When Al1 B2 In2 Sb5 (space group C222_1) is calculated with PBEsol, the enthalpy of formation is 0.29 eV atom⁻¹. We ran PBE on Nb1 O8 Ta2 Ti1 (space group C2/m) and found that its enthalpy of formation is -2.71 eV atom⁻¹. We ran RPBE on antiferrodistortive SrTiO3 (remark: doubtful) and found that its enthalpy of formation is -3.12 eV atom⁻¹. Measurements on SrTiO3 (perovskite, Pm-3m) find a formation enthalpy of -1653 kJ/mol, or -3.427 eV/atom (galvanic cell measurements). We ran PBE on Hf4 N5 Zr1 (space group Immm) and found that its enthalpy of formation is -1.72 eV atom⁻¹. When C1 Si10 Sn1 (space group C222) is calculated with LDA (remark: doubtful: it includes the strain energy of another functional's geometry), the enthalpy of formation is 0.13 eV atom⁻¹. We ran LDA on P1 Te2 Ti1 Zr1 (space group R3m) and found that its enthalpy of formation is -1.11 eV atom⁻¹. When MgIn2Sn (space group Cmmm) is calculated with PET-OMat-S (machine-learned potential), the enthalpy of formation is -0.06 eV atom⁻¹. When Cu2 Sr1 Zn3 (space group P6/mmm) is calculated with r2SCAN, the enthalpy of formation is -0.18 eV atom⁻¹. When Ge3 Si5 Sn2 (space group R3m) is calculated with PBEsol, the enthalpy of formation is 0.09 eV atom⁻¹. We ran MACE-MPA-0 (machine-learned potential) on Ti3ZrO8 (space group P-42m) and found that its enthalpy of formation is -3.16 eV atom⁻¹. We ran MACE-MPA-0 (machine-learned potential) on a 2D sheet of Nb1 S1 Se1 (space group R3m) (1L) (remark: doubtful: it includes the strain energy of another functional's geometry) and found that its enthalpy of formation is -0.94 eV atom⁻¹. We ran MACE-MPA-0 (machine-learned potential) on Y2LaScSi4O14 (space group C2) and found that its enthalpy of formation is -3.35 eV atom⁻¹. When Ge1 Mo1 Si3 W1 (space group P4mm) is calculated with PBEsol, the enthalpy of formation is -0.41 eV atom⁻¹. When La3LuO6 (space group R-3) is calculated with revTPSS (remark: doubtful: it includes the strain energy of another functional's geometry), the enthalpy of formation is -3.49 eV atom⁻¹. We ran PET-MAD-S 1.6 (machine-learned potential) on TaWMoP3 (space group Amm2) and found that its enthalpy of formation is -0.69 eV atom⁻¹. We ran revPBE on Rh3Si2 (space group P-3m1) (remark: doubtful: it includes the strain energy of another functional's geometry) and found that its enthalpy of formation is -0.73 eV atom⁻¹.